When MgZnSi2O6 [R3, No. 146] is calculated with GGA-PBEsol, the hole conductivity effective mass (directional harmonic mean) is 2.193 mₑ.
When Sr3Nb2SnO9 [P4/mmm, No. 123] is calculated with SevenNet-l3i5 (machine-learned potential), the frequency of the lowest Γ-point optical mode (negative values denote imaginary frequencies) is 50.12 cm⁻¹.
We ran PBE+U on Ba4SrV5O15 [P1] and found that its average volume per atom is 13.4 A^3/atom.
We ran GGA-PBEsol on MgPbBi2 [P4/mmm, No. 123] (+1.2% biaxial strain in the (001) plane) and found that its strain component in the direction normal to (001) is -1.070 %.
We ran GW (G0W0 from PBE) on tetragonal BaTiO3 [P4mm] (+2% biaxial strain in the (110) plane) and found that its theoretical energy gap is 3.26 eV. Measurements on unstrained BaTiO3 (tetragonal, P4mm) find a band gap of 3.3 eV.
When a sheet of ordered In0.5Ga0.5Se is calculated with HSE06 (remark: doubtful), the conduction band minimum below the vacuum level is 3.96 eV.
When cubic ScPb2TaO6 is calculated with r²SCAN, the formation energy from the elements is -2.61 eV per atom.
We ran PET-MAD-S 1.6 (machine-learned potential) on Pb3Sn2S5 [C2/m, No. 12] and found that its formation energy from the elements is -0.59 eV per atom.
We ran r²SCAN on Cu4InGa3O8 [P-3m1, No. 164] (remark: doubtful) and found that its hole conductivity effective mass (directional harmonic mean) is 3.341 mₑ.
When Ag2PbSnTe4 [I-4, No. 82] is calculated with GGA-PBEsol, the average volume per atom is 35.6 A^3/atom.
When FeNi2Hg3 [Fd-3m, No. 227] is calculated with GGA-PBE, the formation energy from the elements is 0.18 eV per atom.
When Ga3PO7 [R3m] is calculated with MACE-MPA-0 (machine-learned potential) (remark: without LO-TO splitting), the highest optical phonon frequency at Γ is 1067 cm⁻¹.
We ran SevenNet-l3i5 (machine-learned potential) on MgCd2S3 [Imm2, No. 44] and found that its average volume per atom is 25.1 A^3/atom.
When ReMoSe2S2 [P3m1] is calculated with PBE+D3(BJ), the electronic density of states at the Fermi level N(EF) is 0.520 states/eV per atom.
When yttrium monoaluminate [R32, No. 155] (+1.2% uniaxial strain along [1-100]) is calculated with r²SCAN (remark: without LO-TO splitting), the highest optical phonon frequency at Γ is 713 cm⁻¹.
We ran PBE+D3(BJ) on indium(II) selenide [R3m, No. 160] (+1.5% biaxial strain in the (0001) plane, other dimensions held) (remark: without LO-TO splitting) and found that its highest optical phonon frequency at Γ is 217 cm⁻¹. Experimentally, unstrained InSe (gamma (layered), R3m) has a highest zone-centre phonon of 227 cm⁻¹ (Raman).
We ran GGA-PBEsol on NiAs-type MoN [P63/mmc] (-4.5% uniaxial strain along [0001]) and found that its average volume per atom is 9.7 A^3/atom. Experiment gives unstrained MoN (P63mc) a volume of 10.01 Å³/atom (diffraction).
We ran GGA-PBE on Mn3NiAs8 [P2/m, No. 10] and found that its average volume per atom is 15.9 A^3/atom.
When In2Ga3PSb4 [R3m, No. 160] (-3% biaxial strain in the (10-10) plane) is calculated with WC (remark: doubtful: the k-mesh, or the interpolation on it, may be too coarse), the N(E) within ~0.2 eV of EF is 0.078 states/eV per atom.
We ran PBE0 on PbGeP2 [P3m1, No. 156] (-3.6% biaxial strain in the (0001) plane) (remark: doubtful: the step to a band edge, which was taken from another method's bands, may not hold here) and found that its theoretical smallest direct gap is 2.046 eV.
We ran LDA on PbZn3S4 [P3m1, No. 156] and found that its conduction-band effective mass is 0.58 mₑ.
When ordered W0.5Mo0.5O3 [Fm-3m, No. 225] (-1.2% biaxial strain in the (001) plane) is calculated with HSE06@PBE, the theoretical energy gap is 1.48 eV.
When InGa3Te2Se2 [P3m1, No. 156] (-0.8% biaxial strain in the (0001) plane) is calculated with PBE+D3(BJ), the frequency of the lowest Γ-point optical mode (negative values denote imaginary frequencies) is 18.14 cm⁻¹.
When La2IrAuSi2 [Imm2] is calculated with optB88-vdW, the theoretical energy gap is 0.00 eV.